First-principles data

CoTeO (P4/nmm, #129) / LDA+U / near-Fermi-level density of states (DOS, window half-width ≈ 0.4 eV): 0.267 states/eV per atom / spin polarization P close to the Fermi level: 3.65 % / largest atomic spin magnetic moment: 2.564 μ_B
Ga4SiO4 (I-4, #82) / GFN1-xTB (tight binding) / B0: 58 GPa
rhombohedral perovskite KNbO3 / r2SCAN+D3(BJ) (remark: without LO-TO splitting) / highest Γ-point phonon frequency: 588 cm^-1; vs experiment: highest zone-centre phonon 600 cm⁻¹ (A1(TO) frequency)
SnGe9 (R3m, #160) / MACE-MPA-0 (machine-learned potential) / elastic constant C44: 31.00 GPa / Poisson's ratio (Voigt–Reuss–Hill average): 0.281 / Vickers hardness HV from an empirical formula: 5.315 GPa / longitudinal sound velocity vl (polycrystalline): 4.695 km/s / shear sound speed (polycrystalline): 2.592 km/s / θD^el: 296.1 K